Computed values

Compound & Symmetry & Case & measured & Functional & Computed E_gap [eV] \\
\hline
ordered Si0.5Sn0.5 & #187 & - & - & HSE06 & 0.67 \\
Sn3GeS2Se6 & P3m1 & +1.2% uniaxial strain along [1-100] & - & HSE06+D3(BJ) & 0.66 \\
BaCa2PAs & P4mm & - & - & PBEsol & 1.64 \\
rhombohedral indium monoselenide & - & - & band gap 1.35 eV (at an unstated temperature, from exciton peaks in transmission) & HSE06+D3 & 1.23 \\